[DFT (PBE)] tetragonal BrO2PbSb (I4mm), neutral Br monovacancy, 25-atom simulation cell: calculated largest energy gap near the Fermi level = 1.400 eV, calculated energy separation between the highest filled and lowest empty states = 0.000 eV; vs experimental value: undoped BrO2PbSb (alloy, I4/mmm): band gap = 2.67 eV (UV/Vis diffuse reflectance)
[DFT (PBE)] hexagonal Se4Ti3(0001) slab (P63/m), t_film = 5.3 Å: electron affinity = 4.34 eV
[PBEsol+D3(BJ)] SnSeS, (110) film, about 8 Å thick ({100} on the underlying cubic axes), with Te for the outermost S: valence band maximum below the vacuum level = 5.39 eV
[HSE06 hybrid DFT] Ga2AlAs2Sb (I-4m2), (100) surface, 8.4 Å film: valence band maximum below the vacuum level = 5.21 eV
[DFT (PBEsol)] cubic Ge3N4 (I-43d), neutral N self-interstitial, 28-atom simulation cell: cell spin magnetic moment = 1 μB, largest local spin magnetic moment μ_spin = 0.202 μB
[MACE-MPA-0 (machine-learned potential)] orthorhombic ordered Ga0.5Al0.5As0.5Sb0.5 (Pmm2), substitutional Zn on the Ga site, 1 out of 8: substitution energy E_sub = 0.20 eV
[HSE06 hybrid DFT] tetragonal ordered Sr0.5Ca0.5F2 (P4/mmm): calculated largest energy gap near the Fermi level = 9.146 eV, calculated energy separation between the highest filled and lowest empty states = 9.146 eV
[PW91] In2GaAlP4 (P-42m), neutral O interstitial, 32-atom cell, from the pure elements (remark: doubtful: it includes the strain energy of another functional's geometry): defect formation energy = -1.84 eV
[DFT (PBEsol)] trigonal GaIn2Sb3 (P3m1): ΔHf = -0.07 eV atom⁻¹
[r2SCAN meta-GGA] trigonal O2Sn(0001) slab (P3121), t_film = 6.4 Å: calculated electronic band gap = 1.92 eV; vs experimental value: bulk O2Sn (phase not stated): band gap = 3.6 eV (bulk, approximate)
[DFT (PBE)] InAl3O6 (R3), N substituting for O (4-fold site), 4.17% N: calculated largest energy gap near the Fermi level = 2.188 eV, calculated energy separation between the highest filled and lowest empty states = 0.746 eV
[r2SCAN meta-GGA] rhombohedral ordered In0.5Al0.5P(11-20) slab (R3m), t_film = 6.0 Å: average nearest-neighbor distance = 2.407 Å, distance between the top and bottom atomic planes of the slab = 4.683 Å, min. internuclear distance = 2.311 Å
[DFT-LDA] calcite-type CMnO3: largest local spin magnetic moment μ_spin = 4.743 μB; vs experimental value: ordered moment = 5 μB (calcite, for Mn)
[DFT (PBE)] trigonal PtS2 (P-3m1), nanosheet, 1 ML (remark: doubtful: it includes the strain energy of another functional's geometry): ΔHf = -0.37 eV atom⁻¹
[PET-OMat-S (machine-learned potential)] cubic ordered Al0.75In0.25P (P-43m): bulk elastic modulus = 75 GPa
[DFT (PBE)] orthorhombic ordered W0.5Mo0.5Si2(010) slab (Cmmm), t_film = 7.8 Å: density of electronic states g(E) within roughly 0.2 eV on either side of the Fermi level = 0.480 states/eV per atom
[PET-MAD-S 1.6 (machine-learned potential)] CdTe, neutral Te antisite on the Cd site, 32-atom simulation cell, Te-rich chemical potentials: defect formation energy = 1.43 eV
[rev-vdW-DF2] AsIn, substitutional Se on the As site, 1 out of 16 (remark: doubtful: it includes the strain energy of another functional's geometry): substitution energy E_sub = -0.17 eV
[r2SCAN+rVV10] orthorhombic GeO4Ti(100) slab (Cmmm), t_film = 6.4 Å: E_surf = 0.79 J m⁻²
[DFT (PBE)] hexagonal GaN3Sr3(0001) slab (P63/m), t_film = 10.7 Å: valence band maximum below the vacuum level = 3.41 eV
[r2SCAN meta-GGA] W2S3Se (P3m1), P substituting for S (site 1 of 3), 16.7% P (remark: doubtful: the moment doesn't fit the electron count, so bands are partly filled on this k-mesh): cell spin magnetic moment = 0.610 μB, largest local spin magnetic moment μ_spin = 0.275 μB
[rev-vdW-DF2] MnP-type GePt (remark: doubtful: it includes the strain energy of another functional's geometry): ΔHf = -0.44 eV atom⁻¹; vs experimental value: formation enthalpy = -91 kJ/mol (by direct synthesis calorimetry)
[DFT (PBEsol)] C54 Si2Ti(001) slab (Fddd), t_film = 10.6 Å: work function = 3.79 eV; vs experimental value: Si2Ti (Fddd): work function = 3.95 eV
[DFT-LDA] Sr2SeS (P4/mmm), (110) surface, 9.3 Å film: electron affinity = 1.81 eV